HSE03 run on ordered TlGaS₀.₂₅Se₁.₇₅ (Pm) finished: calculated band gap = 0.41 eV
HSE06@PBE run on monoclinic WO₃ (P2₁/c) finished: calculated band gap = 2.96 eV [experiment: band gap 2.7 eV (indirect)]
PBE0@PBE run on Mg2SiGeO6 (R3) finished: calculated band gap = 7.64 eV
GW (G0W0 from PBE) run on Ba2CaMoO6 (Fm-3m) finished: calculated band gap = 3.55 eV
HSEsol run on HgCdSe2 (P3m1), on the lattice of HgMgSe2 finished: calculated band gap = 0.58 eV
PBEsol run on TiPdZn₂ (P4/mmm), ε_biax = -0.8% in the (100) plane finished: calculated band gap = 0.00 eV
HSE06 run on Nb₃VSe₈ (P3m1) finished: calculated band gap = 0.00 eV
HSE06 run on Cu₃In₂AlO₆ (C2/m), ε_biax = +3% in the (001) plane finished: calculated band gap = 1.85 eV
PBE run on SrSn2Si2 (P-3m1), +2.25% uniaxial strain along [0001] finished: calculated band gap = 0.00 eV
r2SCAN0 run on Mg₃Al₂N₄ (C2/c), +1.2% uniaxial strain parallel to [100] finished: calculated band gap = 5.24 eV
HSE06@PBE run on GaN, +3% equibiaxial strain in (0001), other strain components zero finished: calculated band gap = 2.69 eV [experiment: unstrained GaN (2H, P63mc): band gap 3.4 eV]
GW (G0W0 from PBE) run on Cs₃BrI₂ (P4/mmm), ε_biax = +1.5% in the (001) plane finished: calculated band gap = 5.96 eV
rVV10 run on CaSe₂ (I4/mmm) (remark: doubtful: the gap is so narrow that the bands may be crossed or inverted) finished: calculated band gap = 0.06 eV
PBE0@PBE run on Rb2SBr3I3 (R3m), +1.5% shear strain between [0001] and [1-100] finished: calculated band gap = 2.18 eV
r2SCAN run on LaLuIn₂O₆ (R32) finished: calculated band gap = 3.38 eV
HSE06 run on LaScO₃ (P6₃/mmc), +3% uniaxial strain parallel to [0001] finished: calculated band gap = 4.92 eV [experiment: unstrained LaScO3 (Pnma): band gap 6.0 eV (onset of optical conductivity)]